monoclinic CaMg₅Se₆ (C2/m) / HSE06 hybrid DFT / enthalpy of formation -1.52 eV/atom
orthorhombic RuPd₃Ir₂Si₃ (Amm2) / r2SCAN meta-GGA / enthalpy of formation -0.51 eV/atom
Ag2CdGeS3Se (Cm) / PET-OMat-S (machine-learned potential) / enthalpy of formation -0.34 eV/atom
orthorhombic Ag₃ClI₂ (Imm2) / MACE-MPA-0 (machine-learned potential) / enthalpy of formation -0.45 eV/atom
Al2Ni (I4/mcm) / HSE06 hybrid DFT (remark: doubtful: it includes the strain energy of another functional's geometry) / enthalpy of formation -0.51 eV/atom
ScPtCo2 (P4/mmm) / r2SCAN meta-GGA / enthalpy of formation -0.49 eV/atom
monoclinic Ca₂RuNbO₆ (C2/m) / MS-PBEl (remark: doubtful: it includes the strain energy of another functional's geometry) / enthalpy of formation -2.37 eV/atom
Ta3Ru4Ti (I4/mmm) / DFT (PBEsol) / enthalpy of formation -0.41 eV/atom
tetragonal Au₃Cu (I4/mmm) / rMS-RPBEl / enthalpy of formation -0.04 eV/atom [expt.: Au3Cu (phase not stated): formation enthalpy = -16.1 kJ/mol (298 K)]
GaAlAsSb (Pmc21) / DFT (PBEsol) / enthalpy of formation -0.21 eV/atom
rhombohedral Zr₂NbB₆ (R-3m) / DFT (PBEsol) / enthalpy of formation -1.00 eV/atom
Bi2SeTe2 (R3m) / rev-vdW-DF2 / enthalpy of formation -0.28 eV/atom [expt.: Bi2SeTe2 (R-3m): formation enthalpy = -102 kJ/mol (at 298 K, by electromotive force measurements)]
Pb4CdTe5 (I4/mmm) / DFT (PBEsol) / enthalpy of formation -0.34 eV/atom
tetragonal ordered Mg₀.₂₅Cd₀.₂₅Zn₀.₅O (I-4m2) / DFT (PBEsol) / enthalpy of formation -1.58 eV/atom
rhombohedral BaAl₂TiO₆ (R-3), R-3 atomic arrangement with 33% mixed pairs / HSE06 hybrid DFT / enthalpy of formation -3.12 eV/atom
tetragonal Ni₃Cu (I4/mmm) / r2SCAN meta-GGA / enthalpy of formation 0.05 eV/atom